First-principles data

r²SCAN predicts that K₂MgCrF₆ (I4/mmm) (at 2.5 GPa) has a largest spin moment on one atom of 3.720 μB. PET-OMAD-S (machine-learned potential) predicts that In₂Al₈P₅Sb₅ (Cm) (+1.5% uniaxial strain along [010]) has an energy relative to the unstrained cell of 1.233 meV/atom and a uniaxial stress, positive in tension of 1.062 GPa. optB88-vdW gives HfVAlC (P-3m1) (P-3m1 order with 25% unlike pairs) (remark: doubtful: it includes the strain energy of another functional's geometry) an energy relative to the P-3m1 order with 0% unlike pairs of 9.025 meV/atom. PBEsol predicts that BaSrRu₂O₆ (Amm2) (+2.4% biaxial strain in the (001) plane) has a longest distance from Sr to its first shell of neighbours of 2.637 Å and a strain normal to the (001) plane of -2.225 %. PBE predicts that TaNb₂N₃ (Pmn2₁) (+0.8% biaxial strain in the (001) plane) has a density of states within about 0.4 eV of the Fermi level of 0.101 states/eV per atom, an energy relative to the unstrained cell of 3.034 meV/atom and a mean in-plane stress, positive in tension of 5.621 GPa. PBEsol predicts that Mg₂Co₃Cu₃C₂ (P4̄m2) has a density of states within about 0.2 eV of the Fermi level of 0.597 states/eV per atom. HSE06@PBE predicts that BaSrZr₂O₆ (Pmm2) (-2% uniaxial strain along [100]) has a calculated band gap of 5.22 eV. GW (G₀W₀@PBE) predicts that WMoTe₄ (P6̄m2) (+1.6% uniaxial strain along [1-100]) (remark: doubtful) has a calculated band gap of 1.48 eV. r²SCAN predicts that double perovskite LiSr2ReO6 (Fm-3m) (+3% uniaxial strain along [111]) (remark: doubtful) has a hole mass (harmonic mean over directions) of 1.649 m_e. PBE gives B3 AlP a bulk modulus of 82 GPa. As measured, it has a bulk modulus of 95 GPa. PBEsol predicts that Cu2AlSe2 (I4/mmm) has a lowest optical phonon at the zone centre (negative if imaginary) of -75.18 cm⁻¹. B3LYP gives gamma-CuI (F4̄3m) a calculated smallest direct gap of 3.075 eV. Experiment gives it a band gap of 2.95 eV. PBEsol predicts that Co₂RuNi (P6̄m2) (remark: not the ground state) has a density of states within about 0.2 eV of the Fermi level of 1.371 states/eV per atom, a mean Fermi velocity of 2.567 10⁵ m/s, a spin polarisation near the Fermi level of -46.02 % and a largest spin moment on one atom of 1.463 μB. PBE+D3 gives gamma-GaSe (R3m) (+2% biaxial strain in the (0001) plane) a volume of 25.8 Å³/atom. Experimentally, unstrained GaSe (P63/mmc) has a volume of 24.24 Å³/atom (diffraction). PET-OMAD-S (machine-learned potential) gives HfTiZr₂O₈ (P4̄2m) (-3% uniaxial strain along [001]) a volume of 10.5 Å³/atom. r²SCAN predicts that FeIr (R3̄m) (+3% biaxial strain in the (0001) plane) has a net moment of 0.00 μB/atom.